Calculated properties

rVV10 run on VOCl [Pmmn], +2.25% biaxial strain in the (001) plane, other dimensions held (remark: without LO-TO splitting) finished: top optical phonon = 520 cm-1
MACE-MPA-0 (machine-learned potential) run on Nb5HfN6 [C2/m, monoclinic] (remark: without LO-TO splitting) finished: top optical phonon = 587 cm-1
DFT-PBEsol run on SnGeSiN4 [Pm], -2.4% biaxial strain in the (100) plane finished: lattice constant a = 8.194 Å, lattice constant b = 3.042 Å, lattice constant c = 7.944 Å, density = 5.201 g/cm³, mean distance to the nearest neighbour = 1.804 Å, shortest distance from Si to its first shell of neighbours = 1.708 Å
DFT-PBEsol run on Ni2PdPtGe4 [Pm, monoclinic], +2% isotropic strain within the (001) plane finished: lattice constant a = 5.627 Å, lattice constant b = 3.603 Å, lattice constant c = 5.847 Å, density = 9.938 g/cm³, mean distance to the nearest neighbour = 2.406 Å, shortest distance from Ni to its first shell of neighbours = 2.381 Å
DFT-r2SCAN run on GeSb [P6_3/mmc, hexagonal] (remark: doubtful: it includes the strain energy of another functional's geometry) finished: energy of formation = 0.25 eV/atom
MACE-MPA-0 (machine-learned potential) run on GaAl2YN4 [I4/mmm, tetragonal] finished: lowest optical phonon at the zone centre (negative if imaginary) = -281.7 cm⁻¹
MACE-MPA-0 (machine-learned potential) run on MoTaN [P4/nmm, tetragonal], -0.75% isotropic strain within the (110) plane finished: volume = 12.1 Å³/atom; vs experiment: unstrained MoTaN (P4/nmm): volume 12.34 Å³/atom (diffraction)
DFT-PBEsol run on ordered Zr3Si0.5Ge0.5O8 [C2, monoclinic] finished: hole mass (harmonic mean over directions) = 2.056 m_e